Computed values

SnGePb₄ (P3̄m1), at p = 2 GPa | PBEsol | atomic volume 34.9 Å^3/atom
AlGaIn₅P₇ (R3m), under biaxial strain of +1.2% in the (0001) plane | PBEsol | hole effective mass mh* harmonically averaged over directions 0.168 m0 | total energy per atom referenced to zero strain 3.037 meV per atom | average of the two in-plane principal stresses (tension taken as positive) 1.705 GPa
RuCr₃Mo₂Mn₂ (Pmmm), at p = 9 GPa | LDA | near-Fermi-level density of states (DOS, window half-width ≈ 0.2 eV) 1.135 states/eV per atom | spin polarisation in the vicinity of the Fermi level 18.43 % | max. atomic spin moment ms 2.284 μ_B
Hg₄CdSeTe₄ (Imm2) | PBEsol | atomic volume 33.2 Å^3/atom
MgLa2SiSe6 (R-3) | r2SCAN | electron band mass 0.57 m0
BeK₄AsP (R3m) | PET-OMAD-S (machine-learned potential) | minimum optical phonon frequency ω_min at the Γ point (imaginary modes negative) 42.01 cm⁻¹
Mo₄W₄Nb₃Ta₃ (Amm2), ordering with Amm2 symmetry, 67% of pairs unlike | PET-OMat-S (machine-learned potential) (remark: without LO-TO splitting) | highest-frequency Γ mode without LO–TO splitting 249 cm⁻¹
Cu2Al (C2/c) | PET-OMAD-S (machine-learned potential) | enthalpy of formation -0.22 eV/atom [experiment: Cu2Al (γ): formation enthalpy = -68.9 kJ/mol]
In₆N₂P₃Sb (Pm) | r2SCAN | a-axis length 5.687 Å | unit-cell parameter b 3.985 Å | c-axis lattice parameter 12.26 Å | D_calc 5.569 g/cm3 | average nearest-neighbor distance 2.364 Å | lattice angle β of the conventional cell 90.30 degrees
ZrHfO₂Se₂ (Pmm2), at p = 8 GPa | GW (G0W0 from PBE) | theoretical min. direct gap 1.657 eV
Cu₃AsS₄ (Pm) | HSEsol | theoretical VBM–CBM gap 0.00 eV [experiment: Cu3AsS4 (phase not stated): band gap = 1.24 eV (298 K)]
Hg₃Mg₂Te₅ (I4̄m2) | PET-OMat-S+D3(BJ) (machine-learned potential) | compression modulus 38 GPa
wurtz-stannite CdCu₂SiS₄, under biaxial strain of +0.75% in the (010) plane | SevenNet-l3i5 (machine-learned potential) | atomic volume 19.7 Å^3/atom [experiment: unstrained CdCu2SiS4 (Pmn21): volume = 19.24 Å³/atom (diffraction)]
SnMo₄STe₉ (Cm) | r2SCAN+rVV10 | near-Fermi-level density of states (DOS, window half-width ≈ 0.4 eV) 0.313 states/eV per atom
GaIn₅Co₈Cu₂ (I4/mmm) | r2SCAN | enthalpy of formation 0.19 eV/atom
ZnAlMn₂ (P4/mmm) | LDA | atomic volume 12.2 Å^3/atom
NbW₂Se₆ (Cm) | r2SCAN+D3(BJ) | theoretical VBM–CBM gap 0.00 eV
Pt₄TaS₇Se₃ (P3m1) | HSE06+D3(BJ) | theoretical VBM–CBM gap 0.00 eV
Al₃Ni₂Ru (P3̄m1), ε_biax = +1.5% in the (112̄0) plane, all other strains zero | HSE06 | theoretical VBM–CBM gap 0.00 eV
CuHg2InS4 (Cm), -2.4% biaxial strain in the (100) plane | r2SCAN | total energy per atom referenced to zero strain 8.859 meV per atom | average of the two in-plane principal stresses (tension taken as positive) -2.460 GPa
NiGe (Pm-3m) | CHGNet 0.3.0 (machine-learned potential) (remark: doubtful: it relaxed to a cell whose proportions differ from the given one's by over 8%) | elastic stiffness c11 154.8 GPa | elastic stiffness c12 160.0 GPa | elastic stiffness c13 143.9 GPa | elastic stiffness c33 212.3 GPa | elastic stiffness c44 11.30 GPa
C₄H₁₂Si (Pnma), at p = 6 GPa | r2SCAN+D4 | electron band mass 0.61 m0
Ta₂Sr₂O₇ (Cmc2₁) | PBEsol | atomic volume 13.9 Å^3/atom [experiment: volume = 13.84 Å³/atom (diffraction)]
PtTlAsO₆ (P312) | TM | theoretical VBM–CBM gap 0.20 eV
Ba₄AsCl₅ (Immm) | PBEsol | atomic volume 35.0 Å^3/atom
Na₃SF (Pm3̄m) | SevenNet-l3i5 (machine-learned potential) | enthalpy of formation -1.69 eV/atom
Mn₂GeSe₄ (I4̄2m), under uniaxial strain of -2.4% in the [001] direction, other dimensions fixed | PBEsol | average nearest-neighbor distance 2.401 Å | d_min(Ge–first shell) 2.389 Å | distance from germanium to the furthest atom in its first coordination sphere 2.389 Å
Pd₆InTe (P4/mmm) | optB88-vdW | enthalpy of formation -0.26 eV/atom
K₃NaAg₂SbBi (P1) | LDA (remark: doubtful: it includes the strain energy of another functional's geometry) | enthalpy of formation -0.30 eV/atom
Sb₄N₆S (Pnnm) | PBEsol | compression modulus 31 GPa
NbKO₃ (Amm2), at p = 2.5 GPa | HSE06 (remark: doubtful) | hole effective mass mh* harmonically averaged over directions 1.545 m0
SnNiRe (P4̄2m) | PET-OMat-S (machine-learned potential) | atomic volume 17.1 Å^3/atom